DFT results

compound, symmetry, system, theory, remark, result, expt.
Ni4N, P-43m, -, LDA, doubtful: it includes the strain energy of another functional's geometry, ΔEf 0.08 eV per atom, -
indium monosulfide, #216, -, r2SCAN, -, DOS within ~0.2 eV of EF 0.572 states/eV per atom; ⟨vF⟩ 4.716 10⁵ m/s; relative total energy (Pnnm phase taken as zero) 381.2 meV per atom, -
ZrHfSiGeO₈, #119, -, SevenNet-0 (machine-learned potential), -, GH 85.73 GPa; VRH-averaged elastic modulus E 225.0 GPa; C11 356.5 GPa; C12 78.79 GPa; C13 131.8 GPa; C33 419.9 GPa, -
Ni₃PtGe₄, #123, 5 GPa, PBEsol, -, DOS within ~0.2 eV of EF 0.503 states/eV per atom, -
Ti8C5, R-3m, -, PBEsol, -, DOS within ~0.4 eV of EF 0.492 states/eV per atom, -
AlRu₂Mo, #225, -, PBE, -, lowest q = 0 optical phonon frequency ν_opt (minus sign if imaginary) 152.4 cm⁻¹, -
Heusler GaMnCo₂, #225, 12 GPa, PBEsol, -, a-axis lattice constant 5.542 Å; volumetric mass density 9.464 g/cc; mean distance to the closest neighbouring atom 2.400 Å; shortest Mn–neighbor distance in the first coordination shell 2.400 Å; distance from manganese to the furthest atom in its first coordination sphere 2.400 Å; volume change -4.766 %, "GaMnCo2 (L21, Fm-3m) at ambient pressure: a = 5.77 Å (298 K)"
HfTiZr2O8, I-42m, +2.25% biaxial strain in the (001) plane, r2SCAN, -, lowest q = 0 optical phonon frequency ν_opt (minus sign if imaginary) 86.88 cm⁻¹; average electronic part of the relative permittivity 5.195; static refractive index n(0) averaged over directions 2.279; optical birefringence (extraordinary minus ordinary) -0.175, -
thortveitite-type magnesium pyroarsenate, -, under uniaxial strain of -1.6% in the [100] direction, HSE06@PBE, -, calculated minimum direct band gap 5.172 eV, -
InGa2N2Sb, P3m1, -, WC, -, DOS within ~0.2 eV of EF 0.240 states/eV per atom, -
Zn₃HgCdSe₅, #44, -, PBE, -, ΔEf -0.58 eV per atom, -
AuIn3, P4/mmm, -, MACE-MPA-0 (machine-learned potential), doubtful: it relaxed to a cell whose proportions differ from the given one's by over 8%; without LO-TO splitting, ω_max(Γ) 97 cm⁻¹, -
TiZrN₂, #187, ε_biax = -1.5% in the (0001) plane, PET-OMAD-S (machine-learned potential), -, mean atomic volume 10.3 A^3/atom, -
NbHfCaKO₆, #216, -, LDA, -, mean atomic volume 12.8 A^3/atom, -
rock-salt TiN, Fm-3m, -2% biaxial strain in the (001) plane, RPBE, -, mean atomic volume 9.5 A^3/atom, unstrained TiN (Fm-3m): volume 9.51 Å³/atom (diffraction)
AgAuCd₂, #225, lattice parameters set to Mg₂AuAg values, PBE, -, calculated VBM–CBM gap 0.00 eV, -
Sr2Sn2O5Te, I422, at 2 GPa, PBEsol, doubtful, a-axis lattice constant 5.833 Å; lattice parameter c 9.487 Å; mean distance to the closest neighbouring atom 2.318 Å; average of the 5 shortest interatomic distances from the Sn site 2.130 Å, -
In₆Se₅S, -, nanosheet, r2SCAN, -, IP 6.25 eV, -
WHfO₄, #4, -, PBE, -, mean atomic volume 11.1 A^3/atom, -
tin monoxide, -, nanosheet, r²SCAN+D3(BJ), -, IP 5.68 eV, -
2H-gallium phosphide, -, -, GW (G0W0@PBE), -, calculated minimum direct band gap 2.038 eV, "GaP (P63mc): band gap 2.19 eV (nanostructure, film, 10 K, photoluminescence excitation)"
SnCoAg₂, #6, "collinear AFM, moments changing sign from one (010) plane to the next", PBEsol, -, mean atomic volume 16.4 A^3/atom, -
ZrHfSiGeTe₈, -, "nanosheet, ε = +2% along the shortest lattice translation, zero transverse strain", revPBE, -, IP 4.81 eV, -
Ga₃AuSm, #119, -, PBE, -, ΔEf -0.55 eV per atom, -
Mo₃W, #10, ε_biax = +1.5% in the (001) plane, PBEsol, -, DOS within ~0.2 eV of EF 0.578 states/eV per atom; elastic strain energy 9.658 meV per atom; average in-plane stress (σxx + σyy)/2 (tensile > 0) 6.844 GPa, -
SnGe₃Se₂Te₂, #6, -, PBE0@PBE, -, calculated VBM–CBM gap 1.45 eV, -
MoW₃S₈, -, "nanosheet, in-plane uniaxial ε = +2%, ⊥ shortest lattice translation", Stillinger-Weber (force field), -, elastic strain energy 4.007 meV per atom; uniaxial stress (tension positive) 2.255 N/m, -
NiLiOS, #160, 16 GPa, PBEsol, -, volume change -13.07 %, -
Mo₄ZrHfN₆, #146, -, PET-OMat-S (machine-learned potential), -, mean atomic volume 10.8 A^3/atom, -
Ga₅InAs₆, #146, -, SevenNet-0 (machine-learned potential), -, GH 24.39 GPa; VRH-averaged elastic modulus E 63.62 GPa; C11 86.13 GPa; C12 39.73 GPa; C13 33.23 GPa; C33 103.3 GPa, -
K3S2O, P3, -, PBE0@PBE, -, calculated minimum direct band gap 3.599 eV, -
Ga₂AsSb, #160, "+4.5% uniaxial deformation along [0001], cell otherwise fixed", r²SCAN+rVV10, -, DOS within ~0.2 eV of EF 0.023 states/eV per atom, -